First-principles data

defect chalcopyrite HgIn2Se4 by DFT-PBEsol → volume per atom 28.1 Å³ per atom; vs experiment: volume 28.00 Å³/atom (diffraction)
Eu2MgO3 (space group Immm), -1.6% (010) biaxial strain by MACE-MPA-0 (machine-learned potential) → volume per atom 14.0 Å³ per atom
SnSi3O8 (space group P3m1) by DFT (LDA) → volume per atom 19.2 Å³ per atom
B2 BePd by PW91 → volume per atom 11.4 Å³ per atom; vs experiment: volume 11.13 Å³/atom (diffraction)
SnHfO3 (space group R-3), +1.5% (0001) biaxial strain by rev-vdW-DF2 → volume per atom 17.4 Å³ per atom
CuSbS2O8 (space group Pm) by MACE-MPA-0 (machine-learned potential) → volume per atom 14.0 Å³ per atom
InB2N3 (space group P3m1) by PET-MAD-S 1.6+D3(BJ) (machine-learned potential) → volume per atom 8.7 Å³ per atom
VTiSi2 (space group Cmmm) by DFT (LDA) → volume per atom 13.1 Å³ per atom
RuTaO4 (space group Cmmm), P = 15 GPa by PET-OMat-S (machine-learned potential) → volume per atom 10.8 Å³ per atom
Sn3Pb3Si2 (space group P3m1) by r2SCAN+rVV10+SOC → volume per atom 32.6 Å³ per atom
Cu6AlGe (space group Pmm2) by SevenNet-l3i5 (machine-learned potential) → volume per atom 12.6 Å³ per atom
SnSi7 (space group P3m1), -2% (0001) biaxial strain by DFT-PBEsol → volume per atom 20.9 Å³ per atom